First-principles data

| Compound | Space group | Case | Method | Remark | Calculated band gap E<sub>g</sub> [eV] | observed |
|---|---|---|---|---|---|---|
| Rb<sub>2</sub>KAg<sub>3</sub>Sb<sub>2</sub> | R-3m | +2% biaxial strain parallel to (10-10), zero out-of-plane strain | DFT (PBEsol) | - | 1.30 | - |
| Zn<sub>2</sub>OCl<sub>2</sub> | Fddd | under uniaxial strain of +1.5% in the [001] direction | hybrid DFT (HSE06) | - | 3.87 | - |
| ScPd6Pb2 | P-62m | - | hybrid DFT (HSE06) | - | 0.00 | - |
| Cd4Sn4S2Te5Se | P2/m | on the lattice of Pb4Sn4S2Te5Se | hybrid DFT (HSE06) | - | 0.00 | - |
| gold | R-3m | - | HSE03+SOC | - | 0.00 | Au (Fm-3m): band gap 0 eV (a metal, no gap) |
| Zn<sub>4</sub>SiGeO<sub>8</sub> | C2/m | - | DFT (PBEsol) | - | 1.53 | - |
| VW<sub>3</sub>Se<sub>6</sub>Te<sub>2</sub> | P-6m2 | - | DFT-LDA | - | 0.00 | - |
| rock-salt yttrium nitride | Fm-3m | +1.6% equibiaxial strain in (110) | QSGW | - | 1.35 | unstrained YN (Fm-3m): band gap 1.5 eV |
| Hf<sub>2</sub>SnSSe<sub>5</sub> | P3m1 | -1% equibiaxial strain in (0001) | rev-vdW-DF2 | - | 0.22 | - |
| Mo<sub>2</sub>Ta<sub>2</sub>S<sub>3</sub>Te<sub>5</sub> | P3m1 | at the lattice parameters of Mo<sub>2</sub>V<sub>2</sub>S<sub>3</sub>Te<sub>5</sub> | r2SCAN+rVV10 | - | 0.00 | - |
| Hg<sub>2</sub>Cd<sub>4</sub>S<sub>3</sub>Se<sub>3</sub> | P3m1 | external pressure of 1 GPa | hybrid DFT (HSE06) | - | 1.01 | - |
| BaMgCu | P4/nmm | - | MS2 | - | 0.00 | - |
| HfZrSbP | P-6m2 | - | TM | - | 0.00 | - |
| BaPdIrSi<sub>2</sub> | I-4m2 | - | DFT (PBEsol) | - | 0.00 | - |
| Hf<sub>2</sub>ZrNbS<sub>8</sub> | P3m1 | +1.6% strain along [1-100], no Poisson relaxation | r2SCAN+D3(BJ) | - | 0.00 | - |
| silicon monosulfide | Cmc2<sub>1</sub> | - | HSE06+D3(BJ) | doubtful: the cells may differ in a second way, such as a distortion that only some of them made, so their differences needn't come from the stated change | 0.66 | - |
| TaRh<sub>5</sub> | Cmmm | -0.5% equibiaxial strain in (010) | r2SCAN+SOC | - | 0.00 | - |
| Zn<sub>5</sub>HgSe<sub>3</sub>Te<sub>3</sub> | P3m1 | - | B3LYP | - | 1.44 | - |
| SnIBr2 | C2/m | -1% biaxial strain in the (001) plane | r2SCANh | - | 2.90 | - |
| SnHg<sub>5</sub>S<sub>3</sub>TeSe<sub>2</sub> | Cm | - | DFT (r2SCAN) | - | 0.00 | - |
| Ge<sub>2</sub>Si | P-62m | - | MS-B86bl | - | 0.00 | - |
| ZrTa<sub>2</sub>VS<sub>8</sub> | P2/m | - | HSE03 | - | 0.00 | - |
| HgBiP | R3m | - | HISS+SOC | doubtful: it relaxed to a cell whose proportions differ from the given one's by over 8% | 0.00 | - |
| NpCuNO | P4/nmm | - | hybrid DFT (HSE06) | - | 0.00 | - |